Simulation summary

Compound & Symmetry & System & Functional & Remark & Theoretical energy band gap [eV] & experiment \\
\hline
Ca2Ge & Fm-3m & -0.75% biaxial strain in the (001) plane & LC-ωPBE & - & 4.77 & - \\
RaSrSTe & R3m & +1% uniaxial strain along [0001] & PBEsol+SOC & - & 1.39 & - \\
ZnSbP & I212121 & - & DFT-HSE06 & - & 0.30 & - \\
chalcopyrite MgGeP2 & - & +2% biaxial strain in the (100) plane & HISS+SOC & - & 2.47 & unstrained MgGeP2 (sphalerite, F-43m): band gap 2.0 eV \\
AgCuCdSiSe4 & I-4, No. 82 & - & DFT-HSE06 & - & 1.43 & - \\
Ca6Se3S2 & C2/m, No. 12 & - & mTASK & - & 1.54 & - \\
LiSnAs & R-3m, No. 166 & - & BEEF-vdW & - & 0.00 & - \\
stannite CuZn2InS4 & - & +0.8% uniaxial strain along [110] & DFT-HSE06 & - & 2.04 & - \\
Hg3Cd3SeTe5 & P3m1 & - & DFT-HSE06 & - & 0.20 & - \\
AgCu2SiS4 & I-42m, No. 121 & - & DFT-PBEsol & - & 0.00 & - \\
ordered Ga0.875Al0.125Te & P3m1, No. 156 & - & DFT (LDA) & - & 0.24 & - \\
L12 HfIr3 & - & at 2 GPa & HSE12 & - & 0.00 & - \\
Lu2InBiO6 & R3 & - & DFT-PBEsol & - & 2.53 & - \\
In2Al2N3P & Cm, No. 8 & +1.5% uniaxial strain along [001], other dimensions held & HSE03 & - & 0.30 & - \\
AgFeSe2 & I-42d & on the lattice of AgFeS2 & DFT-HSE06 & - & 1.50 & unstrained AgFeSe2 (chalcopyrite, I-42d): band gap 0.23 eV \\
GaAl5NAs5 & P3m1, No. 156 & - & DFT (LDA) & - & 0.00 & - \\
CaLaLiS3 & C2/m, No. 12 & on the lattice of CaYLiS3 & DFT-HSE06 & - & 2.05 & - \\
ScTaN2 & P63/mmc, No. 194 & - & DFT-HSE06 & doubtful & 0.22 & - \\
MgIn2SeSTe2 & P1 & - & DFT-PBEsol & - & 1.07 & - \\
luzonite-type InGa3P4 & P-43m & - & DFT-HSE06 & - & 2.06 & - \\
MgPb4Se3S2 & Immm, No. 71 & - & PBE0 & - & 1.28 & - \\
zincblende GaSb & - & -3% biaxial strain in the (110) plane & DFT-HSE06 & - & 0.72 & unstrained GaSb (zinc blende, F-43m): band gap 0.72 eV (300 K, optical absorption) \\
CdHOBr & P63mc & +4.5% biaxial strain in the (0001) plane & DFT-r2SCAN & - & 2.23 & - \\
half-Heusler VRuSb & - & - & AM05 & - & 0.16 & - \\